First-principles data

TlInAl2Br8 in P-1, No. 2 | rev-vdW-DF2 (remark: doubtful) | mean electron mass 0.77 m_e
alpha-quartz-type GaAsO4 | r²SCAN | mean electron mass 0.42 m_e
β-HfNI, atomically thin sheet, thickness 1 layer | LDA | mean electron mass 0.75 m_e
PbI2 in Cmce, No. 64, atomically thin sheet, thickness 1 layer | rev-vdW-DF2 | mean electron mass 0.26 m_e
Tl3SbS3 in R3m | PBE | mean electron mass 0.37 m_e; vs expt.: electron mass 0.12 m_e (10 K, from exciton line shapes in wavelength-modulated reflection)
Na5InSe4 in P21/m, No. 11 | PBE | mean electron mass 0.21 m_e
B8P3N5 in Cm, No. 8 | PBEsol (remark: doubtful) | mean electron mass 0.41 m_e
Cd3F2BrCl3 in Fmm2, No. 42 | optB88-vdW | mean electron mass 0.31 m_e
Sb6SSe2Te6 in Cm, sheet, 1 layer | PBE+D3(BJ) | mean electron mass 0.11 m_e
rock-salt NaF in Fm-3m | PBE | mean electron mass 0.57 m_e
NaAgGa2Br8 in Amm2, No. 38 | PBE+D3(BJ) | mean electron mass 0.50 m_e
MgZn5O6 in P31m, No. 157 | PBEsol+D3 | mean electron mass 0.20 m_e